Computed values

## FeCoNi2 (Pmm2)
GGA-PBEsol results
D(E) averaged from about 0.4 eV below to about 0.4 eV above EF: 0.838 states/eV per atom
spin polarisation near the Fermi level: -46.50 %
largest single-site spin moment (m_max): 2.744 μ_B

## Al2NAs (Pm), on the lattice of Ga2NAs
GGA-PBEsol results
D(E) averaged from about 0.4 eV below to about 0.4 eV above EF: 0.056 states/eV per atom

## ZrHfCN (Cm)
GGA-PBEsol results
D(E) averaged from about 0.4 eV below to about 0.4 eV above EF: 0.241 states/eV per atom
energy relative to the P2/m ordering with 25% unlike pairs: -0.032 meV atom⁻¹

## δ-dinickel silicide
BLYP results
D(E) averaged from about 0.4 eV below to about 0.4 eV above EF: 0.407 states/eV per atom

## MoAsI (Pnma), at 2 GPa
LDA results
D(E) averaged from about 0.4 eV below to about 0.4 eV above EF: 0.572 states/eV per atom

## MgGePb2N4 (C2)
LDA results
D(E) averaged from about 0.4 eV below to about 0.4 eV above EF: 0.215 states/eV per atom

## Li4CTe6O (P-62m)
RPBE results
remark: doubtful
D(E) averaged from about 0.4 eV below to about 0.4 eV above EF: 0.408 states/eV per atom

## WVO4 (Pmn21)
rSCAN results
D(E) averaged from about 0.4 eV below to about 0.4 eV above EF: 0.335 states/eV per atom
spin polarisation near the Fermi level: 46.52 %
largest single-site spin moment (m_max): 1.649 μ_B

## PdPtMn2 (Pmmm)
LDA (VWN) results
D(E) averaged from about 0.4 eV below to about 0.4 eV above EF: 0.575 states/eV per atom
largest single-site spin moment (m_max): 3.556 μ_B
expt.: PdPtMn2 (L1_0 (CuAu-I type), Pt/Pd disordered, P4/mmm): ordered moment = 4.093 μB (for Mn, 296 K, neutron powder diffraction)

## hexagonal manganese antimonide, spins alternating (10-10) planes
MS2 results
D(E) averaged from about 0.4 eV below to about 0.4 eV above EF: 0.557 states/eV per atom
largest single-site spin moment (m_max): 3.109 μ_B
expt.: MnSb (P63/mmc): ordered moment = 3.3 μB (powder, for Mn, 293 K, form factor extrapolated to H = 0, neutron diffraction)

## gamma′-Fe4C (Pm-3m), no spin
LDA results
D(E) averaged from about 0.4 eV below to about 0.4 eV above EF: 2.078 states/eV per atom

## yttrium chromate(V) (YCrO4) (I41/a)
SCAN results
D(E) averaged from about 0.4 eV below to about 0.4 eV above EF: 0.236 states/eV per atom
spin polarisation near the Fermi level: 99.99 %
largest single-site spin moment (m_max): 1.001 μ_B